Simulation summary

orthorhombic BaPdZn2Sn [Imm2], external pressure of 2 GPa by DFT-PBEsol → V/N 21.9 Å3/atom
cubic Ag3SO4F [P-43m] by DFT-PBEsol (remark: without LO-TO splitting) → top zone-centre optical mode 1018 cm^-1
monoclinic WP2 [C2/m], uniaxial strain ∥ [100]: +1.5% by HSEsol → V/N 14.3 Å3/atom; vs observed: unstrained WP2 (C2/m): volume 14.60 Å³/atom (diffraction)
rhombohedral CdZr2N [R-3m] by PET-OMat-S (machine-learned potential) (remark: without LO-TO splitting) → top zone-centre optical mode 509 cm^-1
chalcopyrite CuAlS2 by DFT-PBEsol → heat of formation -0.84 eV/atom
orthorhombic Sc4As3S [Cmmm], +1% equibiaxial strain in (001) by DFT-HSE06 → lowest zone-center optical phonon frequency (negative if imaginary) 111.9 cm^-1
monoclinic SrCu2Sn2 [C2/m] by DFT-PBEsol → lowest zone-center optical phonon frequency (negative if imaginary) 93.80 cm^-1
tetragonal VCu3 [I4/mmm], at the lattice parameters of VNi3 by DFT-HSE06 → D(E) averaged from about 0.2 eV below to about 0.2 eV above E_F 0.317 states/eV per atom, degree of spin polarisation around E_F 17.37 %, largest local magnetic moment (spin contribution) 2.027 Bohr magnetons